Cd4SSe3 (space group P3m1, No. 156) by MS-PBEl → theoretical band gap 1.03 eV
Cd2HgZnSe4 (space group Cm, No. 8), +1.6% (001) biaxial strain, out-of-plane dimension fixed by DFT-PBEsol → lowest optical phonon at the zone centre (negative if imaginary) 28.09 cm⁻¹
tetragonal copper nitroprusside (FeCuC5N6O) by PBEsol+U+SOC → magnetic moment 0.07 μB per atom
Sc3HfSn2C2 (space group P3m1) by mBEEF → volume 17.9 Å³ per atom
RbNaSe (space group P4/nmm, No. 129) by DFT-r2SCAN → theoretical band gap 2.60 eV
Ti2BiAs3 (space group Fmm2, No. 42) by DFT-r2SCAN → density of states within about 0.4 eV of the Fermi level 0.294 states/eV per atom, highest zone-centre vibration of the computed cell 316.4 cm⁻¹
Fr2ScInI6 (space group Fm-3m, No. 225) by r2SCAN+D3(BJ)-ATM (remark: doubtful) → electron effective mass 2.17 electron masses
BiSbAlS4Br (space group Cm, No. 8), -1.6% (001) biaxial strain by HSE06+D3(BJ) → volume 21.8 Å³ per atom
ScCoSi (space group P4/nmm), on the lattice of LuCoSi by DFT-PBEsol → lowest optical phonon at the zone centre (negative if imaginary) 162.3 cm⁻¹
MgCd5Se6 (space group R3, No. 146) by OFR2 → volume 27.8 Å³ per atom
AgAlS2 (space group Pna21), at 2 GPa by DFT-r2SCAN → longest distance from S to its first shell of neighbours 2.556 Å, change in volume -2.693 %
Hf2CN (space group Pmma, No. 51) by DFT-HSE06 → density of states within about 0.2 eV of the Fermi level 0.355 states/eV per atom
CoB (space group Pnma), +1.5% biaxial strain in the (010) plane by DFT-r2SCAN → density of states within about 0.2 eV of the Fermi level 0.246 states/eV per atom, energy relative to the unstrained cell 5.489 meV/atom, mean in-plane stress, positive in tension 7.393 GPa
BaCa2I2Br4 (space group C2) by DFT-r2SCAN → static dielectric constant 7.5
CuIn2PSe2 (space group I-4m2) by DFT-PBEsol → volume 24.5 Å³ per atom
InSbTeO6 (space group P312, No. 149) by DFT-r2SCAN → lowest optical phonon at the zone centre (negative if imaginary) 43.52 cm⁻¹
Sr2RuHgO6 (space group C2/m, No. 12) by PBEsol+DMFT → largest lasting moment of a d shell in the paramagnet 1.669 μB, largest instantaneous moment of a d shell 2.229 μB
MgZnTe2 (space group R3m, No. 160), +0.75% (0001) biaxial strain by PET-OMat-S (machine-learned potential) → volume 32.4 Å³ per atom
Mg3NiO4 (space group Pm-3m, No. 221), [110] axis strained by +3%, remaining dimensions unchanged by SCAN+rVV10 → largest spin moment on one atom 1.571 μB
AuSbS2 (space group Pm, No. 6) by rev-vdW-DF2 → shear modulus (Hill average) 8.90 GPa, Young's modulus (Hill average) 23.27 GPa, Poisson's ratio (Hill average) 0.307
SrPbMgO2ICl (space group Cm, No. 8) by DFT-r2SCAN → electron effective mass 0.66 electron masses
CsRbV2P4 (space group F-43m) by optB88-vdW (remark: without LO-TO splitting) → highest zone-center phonon 517 cm⁻¹
CaCuPN (space group P4/nmm, No. 129) by revTPSS → volume 14.2 Å³ per atom
PtAl3 (space group Pmmn) by DFT-r2SCAN → volume 15.5 Å³ per atom
Ba2ZnIn3 (space group Cm, No. 8) by PET-MAD-S 1.6 (machine-learned potential) (remark: without LO-TO splitting) → highest zone-center phonon 136 cm⁻¹
beta-SnTe by HISS+SOC → volume 31.8 Å³ per atom; vs experiment: volume 31.11 Å³/atom (diffraction)
Nb2W4Mo3 (space group P-3m1) by PET-OMAD-S (machine-learned potential) → elastic constant C44 98.36 GPa, Poisson's ratio (Hill average) 0.337, longitudinal speed of sound in a polycrystal 5.162 km/s, transverse speed of sound in a polycrystal 2.561 km/s, elastic Debye temperature 340.1 K
Cu4Hg2SiGeS8 (space group Pm, No. 6) by DFT-r2SCAN → mean distance from Si to its 4 nearest neighbours 2.151 Å, mean distance from Ge to its 4 nearest neighbours 2.247 Å
HfTiMnCo (space group P4mm) by DFT-PBEsol → volume 13.8 Å³ per atom
Ca2AlBiO6 (space group R3, No. 146) by DFT-r2SCAN → static dielectric constant 11.2
zircon-type LuVO4 (space group I41/amd), -1% uniaxial strain along [110] by r2SCAN+D3(BJ) → mean electronic relative permittivity 4.154, long-wavelength refractive index (mean over directions) 2.038
LaPtGe2Si (space group I4mm, No. 107) by MACE-MPA-0 (machine-learned potential) → formation energy -0.80 eV per atom